Computed values

r²SCAN gives rhombohedral SrSb₂SnO₆ (space group R3) (uniaxial strain ε = +1.5% along [0001]) (remark: doubtful) a mean atomic volume of 18 A^3/atom.

PET-OMat-S (machine-learned potential) gives trigonal Ta₂TiRh₉ (space group P3̄m1) a mean atomic volume of 15 A^3/atom.

PBEsol+D3(BJ) gives CsIF2 (space group P63/mmc) a mean atomic volume of 31 A^3/atom.

HSE gives Ca2Au2PSb (space group P3m1) (at 1 GPa) a mean atomic volume of 23 A^3/atom.

PET-MAD-S 1.6 (machine-learned potential) gives trigonal Pb₅SnS₅Se (space group P3m1) a mean atomic volume of 27 A^3/atom.

OFR2 gives trigonal Y₃PdHg₂ (space group P3̄m1) a mean atomic volume of 23 A^3/atom.

LDA gives trigonal BaNiZnCl₆ (space group P312) a mean atomic volume of 24 A^3/atom.

PET-MAD-S 1.6 (machine-learned potential) predicts that trigonal SiGe (space group P3m1) (+1.5% (0001) biaxial strain) has a mean atomic volume of 22 A^3/atom.

r²SCAN+rVV10 gives NiZnTe (space group F-43m) a mean atomic volume of 17 A^3/atom.

r²SCAN+D3(BJ)-ATM predicts that anatase titania has a mean atomic volume of 11 A^3/atom. As measured, it has a volume of 11.36 Å³/atom (diffraction).

GGA-PBEsol predicts that hexagonal CaAuAs (space group P6̄m2) has a mean atomic volume of 22 A^3/atom.

GGA-PBEsol predicts that trigonal TaWSi₂C₄ (space group P3m1) has a mean atomic volume of 12 A^3/atom.